Simulation summary

CdI2-type hafnium(IV) selenide (+3% biaxial strain in the (0001) plane) was studied in PBE+D3(BJ), where its softest optical mode frequency at q = 0 (negative if unstable) equals 97.42 cm^-1. When Cu2In (P63/mmc) is measured, a = 4.294, c = 5.233 Å (powder X-ray diffraction). eta-Cu2In (P63/mmc) was studied in DFT-PBE, where its mean distance to the closest neighbouring atom equals 2.609 angstrom, its a-axis lattice constant equals 4.460 angstrom, its lattice parameter c equals 5.353 angstrom and its avg. 1NN shell distance (Cu site) equals 2.827 angstrom. GeTiO₄ (P3̄m1) (+2.25% uniaxial strain along [11-20]) was studied in DFT-PBEsol, where its volume equals 22.7 A^3/atom. Experimentally, NiFe (P4/mmm) has a volume of 11.49 Å³/atom (diffraction). NiFe (R3̄m) was studied in DFT-PBE, where its volume equals 11.3 A^3/atom. RbV₂O₅ (Pmmn) was studied in MACE-MPA-0 (machine-learned potential) (remark: without LO-TO splitting), where its top zone-centre optical mode equals 973 cm^-1. Within PBE0@PBE, ordered Ga₀.₇₅Al₀.₂₅P (Pmm2) (+1.12% shear strain between [100] and [010]) is found to have a theoretical direct gap E_g,dir of 2.912 eV. Pb₅CdTe₆ (C2/m) (-1% uniaxial strain along [100]) was studied in DFT-PBEsol, where its maximum first-shell Cd–neighbour separation r_max equals 3.069 angstrom and its average transverse strain equals 0.324 %. Within rev-vdW-DF2, ScGe₂SbTe₅ (P3m1) is found to have a m_h* (harmonic average over directions) of 0.127 m₀. Within DFT-r2SCAN, Ge4SeTe3 (C2/m) (at 4 GPa) is found to have a maximum first-shell Se–neighbour separation r_max of 2.807 angstrom and a relative change in volume ΔV/V_0 of -6.259 %. Within revPBE, a two-dimensional (2D) nanosheet of molybdenum(IV) telluride is found to have an ionisation energy of 4.71 eV. Li3Al2GaO6 (C2/m) was studied in DFT-PBEsol, where its enthalpy of formation equals -2.57 eV atom⁻¹. CrTiWN₃ (P3̄m1) was studied in PET-OMat-S (machine-learned potential), where its volume equals 9.5 A^3/atom.